DFT results

intermetallic TaW2 (#139) was studied in EAM (force field), where its cell volume per atom equals 16.4 Å³ per atom.

Within r²SCAN, C15 CaIr2 (Fd-3m) is found to have a cell volume per atom of 17.9 Å³ per atom.

Experiment gives C (P63/mmc) a volume of 8.82 Å³/atom (diffraction). Within GFN1-xTB (tight binding), graphite (C) (P63/mmc) is found to have a cell volume per atom of 8.6 Å³ per atom.

Within TPSS, intermetallic AgIr (#123) (remark: doubtful) is found to have a cell volume per atom of 15.6 Å³ per atom.

rock-salt MgSe was studied in revPBE+D3(BJ), where its cell volume per atom equals 20.1 Å³ per atom.

rock-salt SnP was studied in PET-OMat-S (machine-learned potential), where its cell volume per atom equals 21.9 Å³ per atom.

the zirconium hafnium carbide ZrHfC2 (#187) was studied in AM05, where its cell volume per atom equals 14.8 Å³ per atom.

the yttrium silicide Y2Si (#166) was studied in r2SCAN+rVV10, where its cell volume per atom equals 29.8 Å³ per atom.

As measured, BN (F-43m) has a volume of 5.91 Å³/atom (diffraction). BN (#216) was studied in GGA-PBEsol, where its cell volume per atom equals 5.9 Å³ per atom.

intermetallic AuCuSn2 (#164) was studied in DFT-LDA, where its cell volume per atom equals 19.7 Å³ per atom.

Within r²SCAN, intermetallic AgAl6 (#148) is found to have a cell volume per atom of 16.3 Å³ per atom.

Within GGA-PBEsol, GaBP2 (#160) (uniaxial strain ∥ [11-20]: +3%) is found to have a cell volume per atom of 15.9 Å³ per atom.

Experimentally, Si (Fd-3m) at ambient pressure has a volume of 20.02 Å³/atom (diffraction). Within SCC-DFTB (tight binding), diamond cubic Si (under 8 GPa) is found to have a cell volume per atom of 18.9 Å³ per atom.

Within GGA-PBE, the titanium aluminum nitride Ti2AlN (#194) is found to have a cell volume per atom of 13.2 Å³ per atom.

the yttrium aluminum nitride YAlN2 (#156) ((0001) in-plane biaxial strain of -1%) was studied in GGA-PBEsol, where its cell volume per atom equals 14.0 Å³ per atom.

In the lab, unstrained MgO (Fm-3m) shows a volume of 9.35 Å³/atom (300 K, diffraction). Within PET-OMat-S (machine-learned potential), rock-salt MgO ((110) in-plane biaxial strain of +1%) is found to have a cell volume per atom of 9.8 Å³ per atom.

In2PSb (P3m1) was studied in GGA-PBE, where its cell volume per atom equals 31.4 Å³ per atom.

rock-salt SrTe (#225) ((110) in-plane biaxial strain of +1.2%) was studied in GGA-PBEsol, where its cell volume per atom equals 36.6 Å³ per atom.

Experiment gives GaP (F-43m) at ambient pressure a volume of 20.24 Å³/atom (diffraction). Within RPBE, 3C-GaP (under 1 GPa) is found to have a cell volume per atom of 21.5 Å³ per atom.

In experiments on CaCN2 (R-3m), the volume is 14.54 Å³/atom (diffraction). CaCN2 (#166) was studied in PET-OMAD-S (machine-learned potential), where its cell volume per atom equals 14.3 Å³ per atom.

As measured, HfN (Fm-3m) has a volume of 11.53 Å³/atom (diffraction). rock-salt HfN (Fm-3m) was studied in MACE-MPA-0 (machine-learned potential), where its cell volume per atom equals 11.6 Å³ per atom.

Experiment gives TiSi2 (Fddd) at ambient pressure a volume of 14.14 Å³/atom (diffraction). Within r²SCAN, C54 TiSi2 (#70) (under 4 GPa) is found to have a cell volume per atom of 13.6 Å³ per atom.

BeZnSeTe (R3m) was studied in GGA-PBEsol, where its cell volume per atom equals 22.2 Å³ per atom.

Within r²SCAN, the tin germanide SnGe (#51) is found to have a cell volume per atom of 28.9 Å³ per atom.

Within GGA-PBEsol, intermetallic AuCuIn (#216) is found to have a cell volume per atom of 19.6 Å³ per atom.

the hafnium germanide Hf2Ge (#140) was studied in MACE-MPA-0 (machine-learned potential), where its cell volume per atom equals 19.4 Å³ per atom.

Within PET-OMAD-S (machine-learned potential), LaInGe (P63/mmc) is found to have a cell volume per atom of 25.9 Å³ per atom.

Within PET-OMAD-S (machine-learned potential), BAlN2 (#115) is found to have a cell volume per atom of 8.1 Å³ per atom.

Experiment gives unstrained La (Fm-3m) a volume of 37.13 Å³/atom (diffraction). fcc La ((001) in-plane biaxial strain of -1%) was studied in GGA-PBE, where its cell volume per atom equals 36.4 Å³ per atom.

As measured, unstrained YPt3 (Pm-3m) has a volume of 16.84 Å³/atom (diffraction). Within GGA-PBEsol, AuCu3-type YPt3 ((001) in-plane biaxial strain of +2%) is found to have a cell volume per atom of 17.1 Å³ per atom.

In experiments on unstrained LaS (Fm-3m), the volume is 24.24 Å³/atom (diffraction). rock-salt LaS (Fm-3m) (+2% biaxial strain in the (001) plane) was studied in GGA-PBEsol, where its cell volume per atom equals 25.3 Å³ per atom.

zinc-blende BeS was studied in PET-OMAD-S (machine-learned potential), where its cell volume per atom equals 14.2 Å³ per atom.